Relaxed structures from a DFT study of Mn on Cd's site in CdS (P63mc)

They can include metastable forms and reference structures, such as a clean host or a free molecule. Learned potentials proposed many of the starting structures, and made any amorphous part.

A periodic cell (Cd23MnS24, charge +3, atomic moments summing to 2.1 μB), relaxed in r2SCAN+rVV10 with forces of up to 0.14 eV/Å left:
48
Lattice="8.2872 0 -6.7361 -4.1436 7.1769 -6.7361 4.1436 7.1769 6.7361" pbc="T T T"
Cd 2.062 8.346 -10.129
S 4.121 4.759 -7.583
S 2.065 8.385 -7.605
S 6.212 8.359 -7.603
Cd 6.171 5.963 -6.782
Cd 6.223 13.135 -6.768
Cd 4.127 2.414 -6.678
Mn 8.271 2.388 -6.722
Cd 2.069 5.988 -6.718
Cd 4.145 9.57 -6.706
Cd 8.29 9.559 -6.716
S 8.294 2.369 -4.492
S 6.224 5.969 -4.262
S 4.14 2.399 -4.151
S 2.051 5.984 -4.179
S 8.302 9.549 -4.177
S 0.007 9.577 -4.243
S 4.151 9.575 -4.182
S 6.221 13.167 -4.248
S -2.074 5.98 -4.148
Cd 0.006 4.743 -3.414
Cd 4.148 4.823 -3.389
Cd 8.274 4.811 -3.401
Cd -2.027 8.384 -3.39
Cd 2.072 8.382 -3.367
Cd 6.221 8.357 -3.376
Cd 0.037 11.947 -3.369
Cd 8.258 11.945 -3.384
Cd 4.157 11.972 -3.366
S 4.144 4.8 -0.853
S 8.286 4.784 -0.875
S 0.032 4.47 -0.763
S 2.045 8.322 -0.832
S 6.26 8.357 -0.838
S 0.003 11.958 -0.834
S 4.116 12.011 -0.828
S 1.81 1.364 -0.726
S 10.584 8.528 -0.745
Cd 4.145 9.567 -0.095
Cd 4.162 2.432 -0.026
Cd 6.216 5.975 0.028
Cd 2.109 5.965 0.051
Cd 2.038 13.131 0.06
S 4.138 9.565 2.471
S 2.089 5.976 2.577
S 6.228 6.007 2.566
Cd 2.102 8.39 3.338
Cd 6.175 8.399 3.34

A periodic cell (Cd23MnS24, charge +1, atomic moments summing to 3.7 μB), relaxed in r2SCAN+rVV10:
48
Lattice="8.2872 0 -6.7361 -4.1436 7.1769 -6.7361 4.1436 7.1769 6.7361" pbc="T T T"
S 4.107 4.779 -7.573
S 2.05 8.389 -7.595
S 6.19 8.365 -7.591
Cd 4.177 2.401 -6.722
Mn 8.285 2.388 -6.733
Cd 2.042 5.988 -6.726
Cd 6.166 5.982 -6.74
Cd 8.279 9.539 -6.742
Cd 4.13 9.588 -6.73
S 8.338 2.427 -4.367
S 4.151 2.381 -4.181
S -2.056 5.979 -4.172
S 2.045 5.975 -4.182
S 6.208 5.985 -4.206
S 0.016 9.565 -4.221
S 4.151 9.586 -4.198
S 8.302 9.57 -4.2
S 6.238 13.194 -4.24
Cd 6.261 1.22 -3.397
Cd 4.137 4.792 -3.383
Cd 8.283 4.796 -3.384
Cd -2.058 8.384 -3.388
Cd 2.087 8.374 -3.366
Cd 6.225 8.382 -3.377
Cd 0.025 11.954 -3.386
Cd 4.166 11.991 -3.392
Cd 8.284 11.966 -3.379
Cd 2.059 1.197 -3.342
Cd -0.004 4.756 -3.33
S 4.127 11.967 -0.852
S 1.899 1.217 -0.761
S -0.067 4.616 -0.752
S 4.114 4.763 -0.84
S 8.3 4.813 -0.848
S 2.061 8.315 -0.827
S 6.265 8.363 -0.838
S 10.528 8.485 -0.828
S 0.003 11.935 -0.848
Cd 4.155 9.552 -0.054
Cd 4.095 2.37 -0.015
Cd 2.038 5.927 0.022
Cd 6.194 5.968 -0.008
Cd 10.397 6.003 -0.04
Cd 2.059 13.118 0.028
S 6.226 5.999 2.531
S 4.173 9.579 2.491
S 2.081 5.989 2.556
Cd 2.107 8.399 3.327

A periodic cell (Cd23MnS24, charge -1, atomic moments summing to 2.2 μB), relaxed in r2SCAN+rVV10 with forces of up to 0.11 eV/Å left:
48
Lattice="8.2872 0 -6.7361 -4.1436 7.1769 -6.7361 4.1436 7.1769 6.7361" pbc="T T T"
Cd 4.144 4.8 -10.118
Cd 6.201 8.397 -10.125
S 4.116 4.778 -7.575
S 2.056 8.376 -7.587
S 6.196 8.356 -7.585
Cd 6.212 5.948 -6.765
Cd 4.176 2.38 -6.739
Cd -2.089 5.994 -6.737
Cd 2.043 5.978 -6.735
Cd 4.129 9.573 -6.725
Cd 8.276 9.554 -6.744
S 8.319 2.418 -4.358
S 4.157 2.389 -4.193
S -2.05 5.985 -4.193
S 2.061 5.981 -4.192
S 6.218 5.976 -4.224
S 0.002 9.576 -4.211
S 4.159 9.575 -4.187
S 8.316 9.578 -4.203
S 6.231 13.187 -4.231
Cd 6.275 1.236 -3.392
Cd 4.144 4.789 -3.37
Cd 8.286 4.767 -3.382
Cd 2.074 8.379 -3.368
Cd 6.243 8.369 -3.383
Cd 4.166 11.987 -3.389
Cd 2.084 1.202 -3.337
Cd 0.004 4.765 -3.328
S 1.955 1.245 -0.79
S -0.034 4.596 -0.776
S 4.111 4.776 -0.826
S 8.298 4.79 -0.843
S 2.053 8.321 -0.828
S 6.244 8.359 -0.844
S 10.476 8.477 -0.804
S -0.013 11.954 -0.829
S 4.115 11.962 -0.847
Mn 0.003 2.362 -0.007
Cd 4.1 2.366 -0.02
Cd 2.006 5.922 0.019
Cd 6.196 5.961 -0.01
Cd 10.364 6.047 -0.044
Cd 4.145 9.545 -0.046
S 6.221 5.994 2.533
S 4.175 9.577 2.498
S 2.073 5.999 2.561
Cd 4.153 4.789 3.365
Cd 2.113 8.403 3.382

A periodic cell (Cd23MnS24, charge -1, atomic moments summing to 3.9 μB), relaxed in r2SCAN+rVV10 with forces of up to 0.13 eV/Å left:
48
Lattice="8.2872 0 -6.7361 -4.1436 7.1769 -6.7361 4.1436 7.1769 6.7361" pbc="T T T"
Cd 4.151 4.794 -10.118
Cd 6.2 8.396 -10.127
S 4.124 4.771 -7.577
S 2.05 8.375 -7.583
S 6.2 8.351 -7.585
Cd 6.218 5.944 -6.761
Cd -2.095 6.003 -6.74
Cd 2.049 5.974 -6.745
Cd 4.131 9.563 -6.734
Cd 8.273 9.556 -6.745
S 8.3 2.396 -4.348
S 4.152 2.392 -4.194
S -2.053 5.988 -4.196
S 2.069 5.985 -4.202
S 6.228 5.979 -4.218
S 0.005 9.577 -4.209
S 4.158 9.575 -4.197
S 8.316 9.57 -4.201
S 6.23 13.177 -4.219
Cd 6.26 1.224 -3.39
Cd 4.15 4.793 -3.377
Cd 8.294 4.755 -3.394
Cd 2.078 8.379 -3.37
Cd 6.241 8.371 -3.379
Cd 4.163 11.979 -3.38
Cd 2.08 1.208 -3.333
Cd 0.009 4.777 -3.337
S 8.286 4.782 -0.851
S 1.951 1.249 -0.788
S -0.014 4.647 -0.794
S 4.12 4.775 -0.836
S 2.055 8.339 -0.831
S 6.231 8.363 -0.84
S 10.468 8.441 -0.791
S -0.012 11.956 -0.837
S 4.114 11.962 -0.84
Mn -0.001 2.388 -0.011
Cd 4.098 2.372 -0.016
Cd 2.026 5.94 0.008
Cd 6.199 5.965 -0.007
Cd 10.354 6.016 -0.03
Cd 8.316 9.549 -0.002
Cd 4.139 9.553 -0.026
S 6.227 5.999 2.537
S 4.167 9.578 2.515
S 2.074 5.999 2.551
Cd 4.156 4.793 3.359
Cd 2.11 8.395 3.395

A periodic cell (Cd23MnS24, atomic moments summing to 4.5 μB), relaxed in r2SCAN+rVV10 with forces of up to 0.15 eV/Å left:
48
Lattice="8.2872 0 -6.7361 -4.1436 7.1769 -6.7361 4.1436 7.1769 6.7361" pbc="T T T"
S 4.127 4.773 -7.575
S 2.051 8.377 -7.584
S 6.201 8.351 -7.585
Cd 6.219 5.944 -6.758
Cd 4.171 2.376 -6.736
Mn 8.279 2.384 -6.734
Cd -2.096 5.998 -6.735
Cd 2.055 5.978 -6.742
Cd 8.276 9.549 -6.745
Cd 4.134 9.567 -6.742
S 8.299 2.399 -4.331
S 4.147 2.39 -4.192
S -2.056 5.983 -4.192
S 2.068 5.983 -4.199
S 6.224 5.982 -4.215
S 0.003 9.572 -4.213
S 4.153 9.58 -4.203
S 8.31 9.566 -4.202
S 6.229 13.173 -4.219
Cd 6.252 1.217 -3.393
Cd 4.15 4.791 -3.38
Cd 8.295 4.768 -3.395
Cd -2.084 8.389 -3.392
Cd 2.079 8.379 -3.374
Cd 6.231 8.376 -3.381
Cd 4.159 11.982 -3.381
Cd 8.294 11.964 -3.381
Cd 2.071 1.207 -3.337
Cd 0.009 4.776 -3.336
S 8.29 4.786 -0.85
S 1.951 1.246 -0.788
S -0.01 4.652 -0.789
S 4.131 4.779 -0.838
S 2.062 8.343 -0.834
S 6.229 8.371 -0.839
S 10.46 8.434 -0.793
S -0.006 11.949 -0.839
S 4.118 11.969 -0.839
Cd 4.098 2.377 -0.02
Cd 2.039 5.943 0.002
Cd 6.207 5.973 -0.01
Cd 10.365 6.006 -0.029
Cd 4.139 9.562 -0.022
S 2.077 5.995 2.544
S 6.223 5.998 2.534
S 4.159 9.578 2.518
Cd 4.155 4.786 3.356
Cd 2.104 8.389 3.391

A periodic cell (Cd23MnS24, charge +2, atomic moments summing to 3 μB), relaxed in r2SCAN+rVV10:
48
Lattice="8.2872 0 -6.7361 -4.1436 7.1769 -6.7361 4.1436 7.1769 6.7361" pbc="T T T"
S 4.129 4.771 -7.572
S 2.056 8.381 -7.601
S 6.192 8.375 -7.615
Cd 6.186 5.989 -6.758
Cd 4.188 2.396 -6.712
Mn 8.287 2.393 -6.729
Cd 2.062 5.98 -6.724
Cd 8.284 9.536 -6.729
Cd 4.13 9.582 -6.722
S 8.285 2.433 -4.408
S 4.143 2.395 -4.175
S -2.062 5.977 -4.169
S 2.041 5.98 -4.179
S 6.199 6.003 -4.226
S -0.005 9.566 -4.249
S 4.144 9.58 -4.195
S 8.31 9.556 -4.185
S 6.232 13.178 -4.244
Cd 6.23 1.2 -3.397
Cd 4.136 4.81 -3.382
Cd 8.265 4.82 -3.404
Cd -2.072 8.39 -3.414
Cd 2.067 8.381 -3.371
Cd 6.219 8.388 -3.362
Cd 0.022 11.941 -3.375
Cd 4.158 11.983 -3.383
Cd 8.276 11.958 -3.377
Cd 0.001 4.757 -3.327
S 8.295 4.796 -0.872
S 1.88 1.24 -0.776
S 4.124 4.773 -0.842
S 2.066 8.326 -0.83
S 6.272 8.364 -0.825
S 10.546 8.463 -0.776
S 0.013 11.93 -0.836
S 4.134 11.975 -0.844
S -0.021 4.605 -0.73
Cd 4.161 9.559 -0.052
Cd 4.099 2.376 -0.047
Cd 2.071 5.954 0.038
Cd 6.206 5.965 -0.003
Cd 10.386 5.967 -0.042
Cd 2.064 13.133 0.023
S 6.219 5.988 2.535
S 4.164 9.579 2.505
S 2.086 5.99 2.571
Cd 2.116 8.395 3.357
Cd 6.204 8.367 3.368

A periodic cell (Cd47MnS48, charge +1, atomic moments summing to 3.8 μB), relaxed in r2SCAN+rVV10:
96
Lattice="0 0 13.4722 12.4308 7.1769 0 0 14.3539 0" pbc="T T T"
Cd 2.062 5.946 0.009
Cd 6.215 5.976 0.002
Cd 8.315 9.557 0.007
Mn 12.427 9.556 0.001
Cd 6.207 13.148 0.007
Cd 10.359 13.113 0.001
Cd 2.036 13.171 0.006
Cd 12.424 16.731 0.006
S -0.001 2.393 2.392
S 4.144 2.395 2.532
S 2.077 5.976 2.54
S 6.219 5.98 2.537
S 0.007 9.569 2.541
S 4.151 9.57 2.535
S 8.3 9.573 2.537
S 10.367 13.15 2.531
S 2.072 13.168 2.535
S 6.219 13.159 2.542
S 8.294 16.748 2.531
S 10.371 20.34 2.526
Cd 2.065 1.213 3.347
Cd 0.007 4.771 3.349
Cd 10.386 8.382 3.344
Cd 4.154 4.785 3.38
Cd 8.299 4.793 3.365
Cd 2.08 8.373 3.376
Cd 6.226 8.372 3.371
Cd 0.002 11.96 3.375
Cd 4.147 11.96 3.375
Cd 8.29 11.965 3.378
Cd 10.364 15.55 3.371
Cd 6.223 15.556 3.372
S 2.069 1.199 5.879
S 0 4.778 5.88
S 4.143 4.781 5.916
S 8.297 4.79 5.902
S 2.076 8.367 5.912
S 6.224 8.376 5.907
S 10.372 8.378 5.877
S 0.002 11.96 5.911
S 4.139 11.958 5.911
S 8.29 11.962 5.914
S 10.357 15.542 5.908
S 6.214 15.553 5.908
Cd 0.006 2.394 6.72
Cd 4.138 2.389 6.741
Cd 2.066 5.973 6.739
Cd 6.22 5.98 6.731
Cd 10.364 5.992 6.733
Cd 0.001 9.563 6.733
Cd 4.149 9.564 6.744
Cd 8.301 9.565 6.731
Cd 2.07 13.165 6.735
Cd 6.213 13.159 6.734
Cd 10.368 13.151 6.743
Cd 8.289 16.751 6.734
S 0.003 2.39 9.256
S 2.059 5.968 9.282
S 6.213 5.975 9.27
S 10.364 5.995 9.278
S 0.004 9.563 9.274
S 4.149 9.561 9.286
S 8.305 9.558 9.278
S 10.378 13.144 9.289
S 2.077 13.17 9.282
S 6.216 13.154 9.275
S 4.134 16.733 9.284
S 8.29 16.746 9.278
Cd 2.058 1.2 10.119
Cd 0.004 4.761 10.131
Cd 4.143 4.781 10.096
Cd 8.291 4.789 10.097
Cd 2.073 8.363 10.107
Cd 6.226 8.366 10.103
Cd 10.377 8.38 10.122
Cd 0.003 11.957 10.085
Cd 4.146 11.955 10.104
Cd 8.287 11.956 10.088
Cd 6.219 15.548 10.102
Cd 10.361 15.547 10.1
S 4.144 4.781 12.638
S 2.061 8.341 12.65
S 6.233 8.378 12.645
S 8.281 11.945 12.632
S 4.112 11.978 12.648
S 6.184 15.546 12.647
S 10.36 15.507 12.646
S 8.299 19.14 12.64
S 12.422 19.128 12.629
S 1.941 1.275 12.681
S 0.015 4.626 12.691
S 10.475 8.43 12.684
Cd 4.11 2.393 13.471
Cd 10.367 5.996 13.463
Cd 4.138 9.56 13.471
Cd 8.28 16.739 13.466

A periodic cell (Cd47MnS48, atomic moments summing to 4.5 μB), relaxed in r2SCAN+rVV10:
96
Lattice="0 0 13.4722 12.4308 7.1769 0 0 14.3539 0" pbc="T T T"
Mn 12.418 9.555 0.002
Cd 2.043 13.179 -0.001
S 0.004 2.393 2.42
S 2.073 5.98 2.537
S 6.218 5.98 2.536
S 10.362 5.986 2.528
S -0.001 9.569 2.537
S 4.146 9.569 2.536
S 8.292 9.568 2.536
S 2.07 13.158 2.537
S 6.216 13.156 2.538
S 10.36 13.153 2.531
S 4.143 16.744 2.532
S 8.289 16.747 2.533
Cd 2.055 1.208 3.342
Cd 0.001 4.764 3.341
Cd 10.386 8.386 3.342
Cd 4.147 4.781 3.367
Cd 8.295 4.788 3.363
Cd 2.072 8.373 3.369
Cd 6.22 8.372 3.369
Cd 4.141 11.962 3.369
Cd 8.289 11.961 3.368
Cd 10.358 15.543 3.364
Cd 6.215 15.551 3.364
Cd 12.426 19.139 3.367
S 2.067 1.201 5.881
S 0 4.778 5.88
S 4.144 4.782 5.907
S 2.073 8.37 5.909
S 6.219 8.376 5.909
S 10.37 8.378 5.881
S 4.139 11.962 5.909
S 8.289 11.961 5.908
S 10.358 15.543 5.904
S 6.212 15.552 5.905
S 8.294 19.141 5.904
S 12.429 19.14 5.908
Cd 0.004 2.394 6.729
Cd 4.136 2.388 6.739
Cd 2.066 5.974 6.736
Cd 6.218 5.98 6.733
Cd 10.361 5.992 6.737
Cd 4.144 9.569 6.739
Cd 8.299 9.566 6.735
Cd 2.069 13.167 6.736
Cd 6.215 13.158 6.734
Cd 10.367 13.15 6.739
Cd 8.288 16.746 6.732
Cd 12.429 16.745 6.734
S 0.008 2.394 9.259
S 2.062 5.975 9.278
S 6.215 5.98 9.272
S 10.36 5.995 9.279
S 0.001 9.569 9.273
S 4.146 9.568 9.279
S 8.301 9.558 9.276
S 10.371 13.149 9.281
S 2.074 13.17 9.277
S 6.217 13.154 9.273
S 4.136 16.738 9.282
S 8.29 16.745 9.272
Cd 2.062 1.202 10.134
Cd 0.004 4.77 10.136
Cd 4.142 4.783 10.101
Cd 8.291 4.786 10.101
Cd 2.072 8.37 10.107
Cd 6.222 8.373 10.105
Cd 10.382 8.386 10.127
Cd 0.002 11.964 10.097
Cd 4.141 11.963 10.106
Cd 8.29 11.955 10.098
Cd 6.217 15.548 10.103
Cd 10.361 15.545 10.102
S 4.133 4.777 12.637
S 8.294 4.791 12.641
S 2.061 8.345 12.646
S 6.227 8.373 12.645
S 4.115 11.968 12.646
S 8.273 11.954 12.636
S 6.189 15.549 12.642
S 10.352 15.52 12.642
S 12.422 19.126 12.635
S 1.966 1.242 12.677
S 10.443 8.421 12.671
S 12.422 11.84 12.679
Cd 4.099 2.38 13.463
Cd 2.041 5.943 13.47
Cd 6.206 5.973 13.469
Cd 10.366 6.005 13.458
Cd 4.136 9.562 13.467
Cd 8.313 9.558 13.471
Cd 10.365 13.118 13.462
Cd 6.202 13.152 13.47
Cd 8.279 16.74 13.463
Cd 12.421 16.733 13.47

A periodic cell (Cd23MnS24, charge +1, net moment 4 μB), relaxed in HSE06 with forces of up to 0.11 eV/Å left:
48
Lattice="8.2872 0 -6.7361 -4.1436 7.1769 -6.7361 4.1436 7.1769 6.7361" pbc="T T T"
S 4.111 4.783 -7.571
S 2.054 8.387 -7.59
S 6.194 8.367 -7.585
Cd 4.164 2.408 -6.723
Mn 8.286 2.386 -6.731
Cd 2.044 5.985 -6.726
Cd 6.167 5.985 -6.738
Cd 8.281 9.544 -6.743
Cd 4.134 9.587 -6.729
S 8.332 2.422 -4.333
S 4.152 2.386 -4.185
S -2.062 5.977 -4.178
S 2.052 5.977 -4.184
S 6.206 5.985 -4.206
S 0.013 9.567 -4.217
S 4.151 9.582 -4.197
S 8.3 9.572 -4.203
S 6.236 13.188 -4.234
Cd 2.062 1.193 -3.356
Cd 6.249 1.213 -3.39
Cd 4.137 4.792 -3.38
Cd 8.282 4.801 -3.384
Cd -2.055 8.378 -3.383
Cd 2.084 8.374 -3.368
Cd 6.226 8.38 -3.379
Cd 0.023 11.954 -3.383
Cd 4.162 11.987 -3.391
Cd 8.283 11.965 -3.377
Cd -0.004 4.761 -3.348
S 4.13 11.964 -0.851
S 1.925 1.209 -0.778
S -0.06 4.64 -0.771
S 4.116 4.766 -0.837
S 8.298 4.812 -0.849
S 2.064 8.323 -0.829
S 6.259 8.363 -0.84
S 10.503 8.469 -0.836
S 0.004 11.938 -0.846
Cd 4.107 2.377 -0.009
Cd 2.047 5.938 0.023
Cd 6.197 5.97 -0.008
Cd 10.395 5.991 -0.032
Cd 4.156 9.554 -0.047
Cd 2.062 13.114 0.025
S 6.223 5.994 2.529
S 4.171 9.576 2.499
S 2.082 5.987 2.554
Cd 2.102 8.398 3.317

A periodic cell (Cd23MnS24, net moment 5 μB), relaxed in HSE06:
48
Lattice="8.2872 0 -6.7361 -4.1436 7.1769 -6.7361 4.1436 7.1769 6.7361" pbc="T T T"
S 4.126 4.776 -7.574
S 2.057 8.375 -7.583
S 6.203 8.358 -7.582
Cd 6.212 5.955 -6.756
Mn 8.28 2.386 -6.734
Cd 2.057 5.978 -6.742
Cd 4.135 9.565 -6.737
Cd 8.279 9.552 -6.745
S 8.296 2.399 -4.285
S 4.145 2.392 -4.193
S -2.058 5.981 -4.192
S 2.07 5.985 -4.201
S 6.219 5.984 -4.214
S 0.007 9.573 -4.212
S 4.153 9.577 -4.201
S 8.303 9.567 -4.203
S 6.225 13.165 -4.216
Cd 2.07 1.205 -3.351
Cd 6.239 1.208 -3.389
Cd 0.01 4.777 -3.351
Cd 4.148 4.792 -3.379
Cd 8.293 4.779 -3.389
Cd -2.074 8.385 -3.388
Cd 2.079 8.379 -3.375
Cd 6.229 8.375 -3.379
Cd 4.155 11.976 -3.379
Cd 8.292 11.962 -3.379
S 1.99 1.226 -0.804
S -0.007 4.697 -0.804
S 4.138 4.782 -0.838
S 8.288 4.782 -0.848
S 2.063 8.349 -0.837
S 6.224 8.371 -0.84
S 10.423 8.413 -0.806
S -0.006 11.947 -0.838
S 4.125 11.967 -0.84
Cd 4.114 2.383 -0.018
Cd 2.052 5.955 0.002
Cd 6.21 5.976 -0.009
Cd 10.361 5.993 -0.024
Cd 4.139 9.563 -0.024
Cd 8.3 9.559 0.001
Cd 2.054 13.164 0.001
S 2.08 5.993 2.545
S 6.223 5.994 2.533
S 4.155 9.575 2.513
Cd 4.156 4.786 3.357
Cd 2.096 8.388 3.38

A periodic cell (Cd23MnS24, charge +3, net moment 2 μB), relaxed in HSE06 with forces of up to 0.16 eV/Å left:
48
Lattice="8.2872 0 -6.7361 -4.1436 7.1769 -6.7361 4.1436 7.1769 6.7361" pbc="T T T"
S 4.127 4.782 -7.577
S 6.231 8.319 -7.58
S 2.056 8.389 -7.587
Cd 4.13 2.409 -6.716
Mn 8.26 2.387 -6.713
Cd 6.2 5.927 -6.749
Cd -2.124 5.994 -6.702
Cd 2.058 5.998 -6.743
Cd 4.16 9.551 -6.741
S 8.28 2.331 -4.342
S 4.129 2.388 -4.183
S -2.067 5.979 -4.18
S 2.08 5.976 -4.204
S 6.241 5.957 -4.232
S 0.002 9.583 -4.195
S 4.15 9.566 -4.208
S 8.297 9.562 -4.2
S 6.21 13.151 -4.206
Cd 2.027 1.233 -3.385
Cd 6.194 1.173 -3.381
Cd 0.019 4.756 -3.43
Cd 4.157 4.79 -3.383
Cd 8.298 4.764 -3.393
Cd -2.049 8.37 -3.375
Cd 2.079 8.368 -3.382
Cd 6.225 8.361 -3.391
Cd 10.359 8.378 -3.36
Cd 4.131 11.956 -3.371
Cd 8.278 11.951 -3.376
S 8.307 4.776 -0.861
S 1.932 1.379 -0.77
S 0.064 4.559 -0.84
S 4.18 4.809 -0.847
S 2.056 8.336 -0.846
S 6.229 8.381 -0.849
S 10.445 8.458 -0.776
S -0.01 11.968 -0.828
S 4.096 12.017 -0.831
Cd 4.13 9.583 -0.068
Cd 4.179 2.453 0.02
Cd 2.119 5.96 0.013
Cd 6.254 5.998 0.012
Cd 10.362 5.991 0.003
Cd 0.005 9.555 -0.005
S 2.07 5.978 2.544
S 4.116 9.56 2.485
S 6.218 6.014 2.558
Cd 4.152 4.794 3.373

A periodic cell (Cd23MnS24, charge +2, net moment 3 μB), relaxed in HSE06 with forces of up to 0.13 eV/Å left:
48
Lattice="8.2872 0 -6.7361 -4.1436 7.1769 -6.7361 4.1436 7.1769 6.7361" pbc="T T T"
S 4.128 4.775 -7.576
S 2.058 8.379 -7.598
S 6.196 8.378 -7.608
Cd 6.174 5.995 -6.751
Cd 6.243 13.132 -6.766
Cd 4.167 2.404 -6.712
Cd 2.061 5.979 -6.727
Cd 8.287 9.541 -6.73
Cd 4.132 9.579 -6.721
S 8.288 2.432 -4.377
S 4.141 2.394 -4.176
S -2.062 5.976 -4.174
S 2.046 5.981 -4.183
S 6.2 6 -4.222
S 0 9.565 -4.234
S 4.146 9.579 -4.198
S 8.303 9.559 -4.187
S 6.227 13.172 -4.233
Cd 6.217 1.192 -3.392
Cd 4.137 4.808 -3.384
Cd 8.267 4.828 -3.393
Cd -2.059 8.381 -3.404
Cd 2.074 8.379 -3.371
Cd 6.217 8.387 -3.365
Cd 0.022 11.944 -3.378
Cd 4.153 11.976 -3.38
Cd 8.276 11.958 -3.379
Cd 0.004 4.759 -3.348
S 8.294 4.794 -0.862
S 1.917 1.226 -0.784
S 4.13 4.776 -0.845
S 2.066 8.336 -0.833
S 6.261 8.364 -0.83
S 10.514 8.448 -0.789
S 0.01 11.931 -0.842
S 4.136 11.972 -0.841
S -0.023 4.639 -0.742
Mn 0.003 2.391 -0.001
Cd 4.118 2.389 -0.031
Cd 2.083 5.966 0.033
Cd 6.209 5.97 -0.002
Cd 4.158 9.562 -0.049
Cd 2.064 13.119 0.02
S 6.221 5.985 2.534
S 4.159 9.578 2.505
S 2.084 5.987 2.564
Cd 2.108 8.394 3.341
Cd 6.201 8.364 3.355

A periodic cell (Cd23MnS24, charge +3, net moment 2 μB), relaxed in DD-RSH-CAM with forces of up to 0.13 eV/Å left:
48
Lattice="8.2872 0 -6.7361 -4.1436 7.1769 -6.7361 4.1436 7.1769 6.7361" pbc="T T T"
S 4.129 4.776 -7.581
S 6.237 8.323 -7.575
S 2.066 8.378 -7.576
Cd 6.203 5.928 -6.757
Cd 4.14 2.395 -6.727
Mn 8.248 2.369 -6.702
Cd -2.118 5.987 -6.702
Cd 2.073 5.992 -6.737
Cd 4.16 9.542 -6.733
S 8.279 2.377 -4.281
S 4.135 2.395 -4.193
S -2.071 5.989 -4.179
S 2.077 5.978 -4.202
S 6.237 5.963 -4.231
S 0.005 9.584 -4.208
S 4.147 9.568 -4.194
S 8.295 9.563 -4.203
S 6.213 13.159 -4.21
Cd 2.043 1.229 -3.389
Cd 6.203 1.185 -3.376
Cd 0.013 4.757 -3.418
Cd 4.153 4.791 -3.386
Cd 8.297 4.77 -3.374
Cd -2.059 8.391 -3.375
Cd 2.066 8.37 -3.383
Cd 6.227 8.358 -3.389
Cd 10.357 8.369 -3.365
Cd 0.007 11.965 -3.365
Cd 4.145 11.965 -3.373
Cd 8.272 11.951 -3.381
S 1.973 1.322 -0.814
S 0.066 4.626 -0.832
S 4.177 4.803 -0.849
S 8.293 4.767 -0.837
S 2.057 8.344 -0.848
S 6.213 8.383 -0.848
S 10.409 8.416 -0.811
S -0.008 11.965 -0.83
S 4.106 12.018 -0.834
Cd 4.123 9.586 -0.062
Cd 4.171 2.432 -0.001
Cd 2.123 5.969 0.017
Cd 6.239 5.993 0.012
Cd 10.356 5.992 -0.009
Cd 0.009 9.563 -0.001
S 2.075 5.976 2.545
S 4.121 9.563 2.483
S 6.217 6.007 2.551

A periodic cell (Cd23MnS24, charge +3, net moment 4 μB), relaxed in DD-RSH-CAM with forces of up to 0.12 eV/Å left:
48
Lattice="8.2872 0 -6.7361 -4.1436 7.1769 -6.7361 4.1436 7.1769 6.7361" pbc="T T T"
S 4.139 4.779 -7.578
S 2.066 8.385 -7.576
S 6.219 8.359 -7.591
Cd 6.22 5.961 -6.757
Cd 4.15 2.391 -6.73
Cd -2.086 5.986 -6.724
Cd 2.071 5.987 -6.743
Cd 4.159 9.559 -6.732
S 8.279 2.39 -4.289
S 4.132 2.39 -4.194
S -2.062 5.985 -4.19
S 2.064 5.975 -4.202
S 6.232 5.971 -4.228
S 0.001 9.575 -4.214
S 4.15 9.572 -4.2
S 8.295 9.566 -4.201
S 6.214 13.161 -4.211
Cd 2.045 1.21 -3.354
Cd 6.207 1.194 -3.375
Cd 0.001 4.757 -3.37
Cd 4.151 4.791 -3.381
Cd 8.289 4.77 -3.378
Cd -2.074 8.387 -3.386
Cd 2.068 8.37 -3.379
Cd 6.218 8.355 -3.385
Cd 0.009 11.966 -3.368
Cd 4.134 11.966 -3.373
Cd 8.28 11.958 -3.379
S 1.992 1.217 -0.798
S -0.01 4.705 -0.803
S 4.157 4.794 -0.842
S 8.296 4.776 -0.846
S 2.061 8.349 -0.842
S 6.23 8.374 -0.849
S 10.438 8.418 -0.806
S -0.002 11.958 -0.829
S 4.127 11.984 -0.836
Cd 4.141 9.576 -0.053
Mn 0.01 2.397 0.003
Cd 4.13 2.402 -0.016
Cd 2.076 5.961 0.005
Cd 6.238 5.991 0.006
Cd 10.36 5.987 -0.01
Cd 0.004 9.56 -0.002
S 2.073 5.981 2.54
S 6.217 6.003 2.539
S 4.133 9.568 2.495
Cd 2.081 8.373 3.37

A periodic cell (Cd23MnS24, charge +2, net moment 3 μB), relaxed in DD-RSH-CAM:
48
Lattice="8.2872 0 -6.7361 -4.1436 7.1769 -6.7361 4.1436 7.1769 6.7361" pbc="T T T"
S 4.135 4.778 -7.567
S 2.066 8.376 -7.587
S 6.204 8.371 -7.591
Cd 6.209 5.98 -6.759
Cd 4.166 2.389 -6.729
Cd 2.063 5.981 -6.737
Cd 4.139 9.576 -6.737
S 8.286 2.402 -4.279
S 4.142 2.394 -4.192
S -2.069 5.98 -4.19
S 2.06 5.98 -4.195
S 6.209 5.988 -4.219
S -0.002 9.566 -4.225
S 4.145 9.575 -4.203
S 8.3 9.565 -4.198
S 6.224 13.168 -4.225
Cd 6.223 1.198 -3.387
Cd 0 4.774 -3.352
Cd 4.141 4.795 -3.376
Cd 8.276 4.791 -3.394
Cd -2.076 8.382 -3.394
Cd 2.071 8.375 -3.372
Cd 6.22 8.379 -3.371
Cd 0.007 11.949 -3.374
Cd 4.149 11.974 -3.381
Cd 8.281 11.961 -3.373
S 8.29 4.789 -0.857
S 2 1.216 -0.808
S -0.006 4.715 -0.8
S 4.137 4.779 -0.835
S 2.073 8.351 -0.831
S 6.238 8.368 -0.833
S 10.424 8.406 -0.81
S 0.005 11.947 -0.833
S 4.137 11.966 -0.839
Mn 0 2.391 -0.001
Cd 4.126 2.382 -0.03
Cd 2.066 5.965 0.009
Cd 6.217 5.974 -0.005
Cd 10.371 5.98 -0.03
Cd 0 9.549 -0.004
Cd 4.154 9.565 -0.028
Cd 2.069 13.155 0.003
S 2.077 5.986 2.546
S 6.214 5.986 2.533
S 4.152 9.574 2.525
Cd 2.091 8.383 3.368
Cd 6.209 8.369 3.375
